Zr3Nb2Si3C in Pc; r²SCAN; volume: 16.4 A^3/atom
lithium thioantimonate(III) in R3m; r²SCAN; volume: 20.0 A^3/atom
TlAu3S2 in P-3m1; r²SCAN+rVV10; volume: 24.6 A^3/atom
LiPtBe2 in Fm-3m; PBE; volume: 10.7 A^3/atom
Hg2ICl in I4mm; HSE06+D3; volume: 30.9 A^3/atom
Sb2I3Cl3 in R3; r²SCAN+rVV10; volume: 38.3 A^3/atom
KInCl3F in P-6; r²SCAN; volume: 30.6 A^3/atom
Rb4LiBiSe in R3m; HSE06; volume: 46.3 A^3/atom
Ge4Te3I2 in Cm; optB88-vdW; volume: 31.0 A^3/atom
CaInSbTe in P3m1; r²SCAN+rVV10; volume: 33.9 A^3/atom
AcBe2Si2 in I4/mmm; r²SCAN; volume: 17.2 A^3/atom
Cd2P2Se6 in R-3; r²SCAN+D4; volume: 25.1 A^3/atom
Li2TmTl5 in P4/mmm; r²SCAN; volume: 23.4 A^3/atom
CsSrAu2Sb2 in P-3m1; r²SCAN+rVV10; volume: 32.3 A^3/atom
Sr2Bi2ICl in P4/nmm; rev-vdW-DF2; volume: 34.1 A^3/atom
LiBePdBr5 in P2_1/m; r²SCAN+rVV10; volume: 25.1 A^3/atom
rhodium(IV) oxide in P4_2/mnm; PBEsol; volume: 10.2 A^3/atom
K2GaAlTe4 in C2; r²SCAN+rVV10; volume: 35.4 A^3/atom
SrTe3 in P-42_1m; r²SCAN+rVV10; volume: 32.8 A^3/atom
BaRu2Ge2 in Fddd; r²SCAN; volume: 21.6 A^3/atom
Li3PdHF2 in P-6m2; r²SCAN; volume: 9.8 A^3/atom
sulvanite-type copper vanadium selenide; r²SCAN; volume: 21.7 A^3/atom
CuCdSbSe4 in I-4; r²SCAN+rVV10; volume: 25.9 A^3/atom
Tl4CdTe3 in I4/mcm; r²SCAN+rVV10; volume: 30.6 A^3/atom
Li10Sc3TeBr17 in I-4c2; r²SCAN; volume: 25.1 A^3/atom
ZrICl in P2_1/m; HSE06+D3; volume: 25.4 A^3/atom
NaVMoO6 in P3; r²SCAN; volume: 12.4 A^3/atom
Rh6BiSbAs3 in P-6m2; PBE; volume: 16.7 A^3/atom
Ca2GaTaO6 in P21/c; r²SCAN; volume: 11.5 A^3/atom
zinc metasilicate ilmenite; r²SCAN; volume: 9.0 A^3/atom [measured: ZnSiO3 (C2/c): volume = 11.05 Å³/atom (diffraction)]
lanthanum(III) fluoride in P6_3/mmc; PBEsol; volume: 13.4 A^3/atom [measured: volume = 13.70 Å³/atom (diffraction)]
Ga2GeO5 in C2/c; r²SCAN; volume: 9.7 A^3/atom